Task: estimate the DFT-PBE result for a sheet of ordered GeSe0.25S1.75 (lattice parameters set to Sn4SeS7 values).
Answer: calculated smallest direct gap 0.875 eV

Q: What does DFT-PBEsol give for ScBiAl2O6 in #146?
A: The calculated smallest direct gap is 2.975 eV.

Q: What does HSE06@PBE give for bismuth telluride (Bi2Te3) in #166?
A: The calculated smallest direct gap is 0.515 eV.
In the lab, Bi2Te3 (R-3m) shows a smallest direct gap of 0.18 eV.

Q: What does GW (G₀W₀@PBE) give for Sc2AlN3 in P-3m1 (+0.8% uniaxial strain along [0001])?
A: The calculated smallest direct gap is 2.924 eV.

Q: What does DFT-PBEsol give for rutile GeO2 in P42/mnm (-1.5% uniaxial strain along [001])?
A: The calculated smallest direct gap is 1.723 eV.
In experiments on unstrained GeO2 (rutile, P42/mnm), the band gap is 4.68 eV.

Q: What does DFT-HSE06 give for WZ aluminum arsenide (lattice parameters set to GaAs values)?
A: The calculated smallest direct gap is 2.593 eV.
Experiment gives unstrained AlAs (zincblende, F-43m) a smallest direct gap of 3.03 eV (300 K, excitonic gap, high impurity content, photoluminescence).

Q: What does GW (G₀W₀@PBE) give for zinc-blende Si0.5Ge0.5?
A: The calculated smallest direct gap is 2.138 eV.

Task: estimate the SCAN result for PbSnSe2 in #166 (remark: doubtful: the gap is so narrow that the bands may be crossed or inverted).
Answer: calculated smallest direct gap 0.024 eV

Q: What does DFT-PBE give for CdZnV2O7 in #5 (biaxially strained by +0.75% in the (001) plane)?
A: The calculated smallest direct gap is 2.451 eV.

Task: estimate the r2SCANh result for alpha-magnesium bismuthide in #164.
Answer: calculated smallest direct gap 0.736 eV

Task: estimate the HSE06@PBE result for K4AgAuBi2 in C2/m (+0.5% biaxial strain in the (100) plane).
Answer: calculated smallest direct gap 1.640 eV

Q: What does PBE0@PBE give for tetragonal hafnia (at 2 GPa)?
A: The calculated smallest direct gap is 7.301 eV.
As measured, HfO2 (phase not stated) at ambient pressure has a smallest direct gap of 5.9 eV.

Task: estimate the DFT-HSE06 result for Ni2In-type rubidium sulfide.
Answer: calculated smallest direct gap 3.174 eV

Task: estimate the PW91 result for β-Sn3N4 in P63/m.
Answer: calculated smallest direct gap 0.170 eV
In the lab, Sn3N4 (γ, spinel, Fd-3m) shows a band gap of 1.55 eV.

Task: estimate the DFT-r2SCAN result for CuAgB2H8 in P3m1 (on the lattice of NaAgB2H8).
Answer: calculated smallest direct gap 2.451 eV

Q: What does HSE06@PBE give for Cd5HgS6 in #156?
A: The calculated smallest direct gap is 1.551 eV.

Task: estimate the DFT-HSE06 result for ordered Si0.25Ge0.75O2 in #5 (uniaxial [010] strain of +2%).
Answer: calculated smallest direct gap 5.778 eV

Task: estimate the HSEsol result for HfZr2TiO8 in #21 (biaxially strained by +3.6% in the (001) plane).
Answer: calculated smallest direct gap 4.615 eV

Q: What does DFT-PBEsol give for ordered Mg0.5Zn0.5O in #156 (biaxially strained by +1.2% in the (0001) plane)?
A: The calculated smallest direct gap is 1.500 eV.
Experiment gives Mg0.5Zn0.5O (alloy, P63mc) a band gap of 4.5 eV (film).

Task: estimate the HSE06@PBE result for Y2GeSiO7 in #6 (biaxially strained by +1% in the (001) plane).
Answer: calculated smallest direct gap 5.945 eV

Task: estimate the LAK result for scotlandite (lead sulfite) (biaxially strained by +1.5% in the (010) plane).
Answer: calculated smallest direct gap 3.942 eV

Task: estimate the DFT-HSE06 result for PbSrTi2O6 in P4/mmm (on the lattice of BaSrTi2O6).
Answer: calculated smallest direct gap 3.224 eV

Q: What does PBE+SOC give for CaCdAsI in #25?
A: The calculated smallest direct gap is 1.410 eV.

Task: estimate the r2SCANh result for GaInO3 in #146.
Answer: calculated smallest direct gap 3.248 eV
Experiment gives GaInO3 (β-Ga2O3 type, C2/m) a band gap of 3.3 eV (approximate).

Task: estimate the DFT-r2SCAN result for Si2C3 in #119 (uniaxial [001] strain of -1.2%).
Answer: calculated smallest direct gap 1.865 eV

Q: What does r2SCAN+rVV10 give for Ba2TiSnO6 in #123 (uniaxial [001] strain of +2%)?
A: The calculated smallest direct gap is 3.203 eV.

Q: What does rSCAN give for B1 indium nitride (uniaxial [001] strain of +1.6%)?
A: The calculated smallest direct gap is 1.147 eV.
In the lab, unstrained InN (P63mc) shows a band gap of 0.69 eV.

Q: What does DFT-PBE give for cubic PZO in #221 (at 6 GPa)?
A: The calculated smallest direct gap is 2.470 eV.

Q: What does DFT-PBE give for cesium chloride (CsCl) in #221 (biaxially strained by -4.5% in the (110) plane)?
A: The calculated smallest direct gap is 5.145 eV.
Experimentally, unstrained CsCl (Pm-3m) has a band gap of 8.3 eV.

Q: What does mBJ give for indium vanadate (InVO4) in #88 (uniaxial [110] strain of +1.5%)?
A: The calculated smallest direct gap is 2.789 eV.

Task: estimate the DFT-r2SCAN result for cubic perovskite yttrium orthoaluminate.
Answer: calculated smallest direct gap 4.035 eV

Task: estimate the HSE06@PBE result for Ge2As2Te5 in #164 (uniaxial [11-20] strain of -1%) (remark: doubtful: the step to a band edge, which was taken from another method's bands, may not hold here).
Answer: calculated smallest direct gap 0.582 eV